DFT results

Crystal	Symmetry	System	expt.	Functional	Remark	Result
Fr2 Ge1 P2	Ibam, orthorhombic	neutral germanium antisite on the phosphorus site (GeP), supercell size: 30 atoms	-	DFT-r2SCAN	-	calculated widest gap in the density of states around E_F 0.631 eV; calculated electronic gap between occupied and empty levels 0.631 eV
MgSiO3 post-perovskite	-	chromium atom occupying a silicon lattice site (CrSi), 1-in-12 replacement	undoped MgSiO3 (enstatite, Pbca): band gap 8.8 eV (300 K, normal-incidence specular reflectance)	DFT-r2SCAN	doubtful	calculated widest gap in the density of states around E_F 1.587 eV
Cl4 Ta1	C2/m, monoclinic	neutral vacant chlorine site (VCl) (site 3 of 3), supercell size: 40 atoms	-	HSE06+D3(BJ)	-	calculated widest gap in the density of states around E_F 1.085 eV; calculated electronic gap between occupied and empty levels 0.875 eV; total magnetization of the cell 1 Bohr magnetons; maximum spin magnetic moment on a single atom 0.433 Bohr magnetons
pyrite-type SiN2	-	silver atom occupying a silicon lattice site (AgSi), 1-in-16 replacement	-	DFT-PBEsol	-	calculated widest gap in the density of states around E_F 3.163 eV; calculated electronic gap between occupied and empty levels 0.000 eV
geikielite (MgTiO3)	R-3	Cd substituting for Ti, 12.5% Cd	undoped MgTiO3 (geikielite, R-3): band gap 3.7 eV	DFT-HSE06	-	calculated widest gap in the density of states around E_F 3.356 eV; calculated electronic gap between occupied and empty levels 1.701 eV; total magnetization of the cell 2 Bohr magnetons; maximum spin magnetic moment on a single atom 0.457 Bohr magnetons
Cu1 F1 S1 Sr1	P4/nmm, tetragonal	bromine atom occupying a fluorine lattice site (BrF), 1-in-8 replacement	undoped Cu1 F1 S1 Sr1 (P4/nmm): band gap 3.1 eV	DD-r2SCANH	-	calculated widest gap in the density of states around E_F 3.497 eV; calculated electronic gap between occupied and empty levels 3.497 eV
Al2 Ga5 In1 N8	C222, orthorhombic	-	-	DFT-r2SCAN	-	calculated widest gap in the density of states around E_F 2.220 eV; calculated electronic gap between occupied and empty levels 2.220 eV
Rb2Co2NiS4	Fmmm	neutral Ni-on-Co antisite, 36-atom cell	-	DFT-HSE06	-	calculated widest gap in the density of states around E_F 2.059 eV; calculated electronic gap between occupied and empty levels 2.059 eV; total magnetization of the cell 7 Bohr magnetons; maximum spin magnetic moment on a single atom 1.074 Bohr magnetons
Hf1 O8 Zr3	I-42m, tetragonal	tantalum atom occupying a zirconium lattice site (TaZr) (site 2 of 2), 1-in-12 replacement	-	DFT-PBEsol	doubtful: the moment doesn't fit the electron count, so bands are partly filled on this k-mesh	calculated widest gap in the density of states around E_F 3.870 eV; calculated electronic gap between occupied and empty levels 0.000 eV
Cd1 Li2 S4 Si1	I-4, tetragonal	vanadium atom occupying a silicon lattice site, 1-in-4 replacement	undoped Cd1 Li2 S4 Si1 (orthorhombic, Pmn21): band gap 3.76 eV	DFT-PBEsol	-	calculated widest gap in the density of states around E_F 1.454 eV; calculated electronic gap between occupied and empty levels 0.000 eV
Al1 In5 P1 Sb5	P1, triclinic	neutral oxygen in an interstitial position (O_i), supercell size: 36 atoms	-	DFT-HSE06	-	calculated widest gap in the density of states around E_F 0.565 eV; calculated electronic gap between occupied and empty levels 0.565 eV
As2 Rb2 S1 Se3	P1, triclinic	lead atom occupying an arsenic lattice site (PbAs) (site 1 of 2), 1-in-8 replacement	-	r2SCAN50	doubtful	calculated widest gap in the density of states around E_F 3.469 eV
Ag3 K1 Na2 P2	R-3m, rhombohedral	nickel atom occupying a silver lattice site (NiAg), 1-in-12 replacement	-	DFT-HSE06	-	calculated widest gap in the density of states around E_F 1.064 eV; calculated electronic gap between occupied and empty levels 1.064 eV; total magnetization of the cell 1 Bohr magnetons; maximum spin magnetic moment on a single atom 0.937 Bohr magnetons
Na1 Rb1 Se1	P4/nmm, tetragonal	neutral selenium interstitial (Se_i), supercell size: 24 atoms	-	DFT-r2SCAN	-	calculated widest gap in the density of states around E_F 2.462 eV; calculated electronic gap between occupied and empty levels 2.462 eV
LiRh4GaO8	F-43m	-	-	DD-r2SCANH	-	calculated widest gap in the density of states around E_F 2.758 eV; calculated electronic gap between occupied and empty levels 2.758 eV
Cu1 O1 Rb1	I4/mmm, tetragonal	-	-	DFT-HSE06	-	calculated widest gap in the density of states around E_F 2.748 eV; calculated electronic gap between occupied and empty levels 2.748 eV
F1 Mg1 Na1 O4 S1	C2/c, monoclinic	-	-	DFT-HSE06	-	calculated widest gap in the density of states around E_F 7.958 eV; calculated electronic gap between occupied and empty levels 7.958 eV
Cl6 K1 Rb2 Rh1	P-3m1, trigonal	neutral hydrogen in an interstitial position (H_i), supercell size: 30 atoms	-	DSH	-	calculated widest gap in the density of states around E_F 5.349 eV; calculated electronic gap between occupied and empty levels 5.349 eV; total magnetization of the cell 1 Bohr magnetons; maximum spin magnetic moment on a single atom 0.832 Bohr magnetons
Ga7PAs5Sb	Cm	neutral Ga-on-As antisite (site 3 of 5), 42-atom cell	-	r2SCAN+D3(BJ)-ATM	-	calculated widest gap in the density of states around E_F 0.737 eV; calculated electronic gap between occupied and empty levels 0.000 eV
B1 K1 Na2 O3	Pmmn, orthorhombic	-	-	DFT-HSE06	-	calculated widest gap in the density of states around E_F 4.676 eV; calculated electronic gap between occupied and empty levels 4.676 eV
Al3 As1 P2	P3m1, trigonal	selenium atom occupying an arsenic lattice site (SeAs), 1-in-4 replacement	-	DFT (LDA)	-	calculated widest gap in the density of states around E_F 1.290 eV; calculated electronic gap between occupied and empty levels 0.000 eV
cubic elpasolite Cs2KInCl6	-	mercury atom occupying an indium lattice site (HgIn), 1-in-4 replacement	-	HSE12s	-	calculated widest gap in the density of states around E_F 4.208 eV; calculated electronic gap between occupied and empty levels 0.000 eV; total magnetization of the cell 1 Bohr magnetons; maximum spin magnetic moment on a single atom 0.136 Bohr magnetons
Mg1 S3 Sr2	P-3m1, trigonal	-	-	LAK	-	calculated widest gap in the density of states around E_F 3.172 eV; calculated electronic gap between occupied and empty levels 3.172 eV
In8 S1 Se7	P3m1, trigonal	neutral vacant selenium site (VSe) (site 2 of 7), supercell size: 48 atoms	-	HSE06+D3(BJ)	-	calculated widest gap in the density of states around E_F 0.966 eV; calculated electronic gap between occupied and empty levels 0.966 eV